Calculated properties

trigonal GaIn2Sb3 (P3m1, no. 156) by DFT (PBEsol) -> V/N 33 Å³ per atom
tetragonal In3Ni (P4/mmm, no. 123) by MACE-MPA-0 (machine-learned potential) -> V/N 21 Å³ per atom
orthorhombic Al3B5N8 (Pmm2, no. 25), 4.5 GPa by rev-vdW-DF2 -> V/N 9 Å³ per atom
monoclinic Mg2O5Zn3 (Cm, no. 8), biaxial ε∥ = -1.2%, (001) plane by MACE-MPA-0 (machine-learned potential) -> V/N 12 Å³ per atom
CaNi2P2 (I4/mmm), +3.6% uniaxial strain along [001] by DFT (PBE) -> V/N 15 Å³ per atom
InGa2N3 (Cm), +3% biaxial strain in the (001) plane by GFN1-xTB (tight binding) -> V/N 15 Å³ per atom
monoclinic HZO (HfZrO4) (Pc, no. 7), biaxial ε∥ = +1.6%, (001) plane by DFT (PBEsol) -> V/N 11 Å³ per atom
monoclinic Al3InSb4 (Pm, no. 6), 0.5 GPa by PET-MAD-S 1.6 (machine-learned potential) -> V/N 30 Å³ per atom
CsCl-type RuSi (Pm-3m), +2% biaxial strain in the (001) plane by DFT (PBE) -> V/N 13 Å³ per atom
rhombohedral Al2AsSb (R3m, no. 160), biaxial ε∥ = +1.5%, (0001) plane by PBE+D3(BJ) -> V/N 26 Å³ per atom
CoFePtNi (Pmmm) by DFT (PBE) -> V/N 12 Å³ per atom
orthorhombic Co2FeGa2 (Pmma, no. 51) by DFT (PBE) -> V/N 13 Å³ per atom
wurtzite gallium(III) arsenide (P6_3mc, no. 186) by DFT (PBEsol) -> V/N 23 Å³ per atom [expt.: GaAs (F-43m): volume 22.59 Å³/atom (diffraction)]
tetragonal In6MoTa (P4/mmm, no. 123), biaxial ε∥ = +0.5%, (100) plane by DFT (PBE) -> V/N 21 Å³ per atom
Fe9AuSn2 (Cmmm) by DFT (PBEsol) -> V/N 13 Å³ per atom
tetragonal Pb4Se5Sn (I4/mmm, no. 139), biaxial ε∥ = -1.2%, (001) plane by DFT (PBEsol) -> V/N 27 Å³ per atom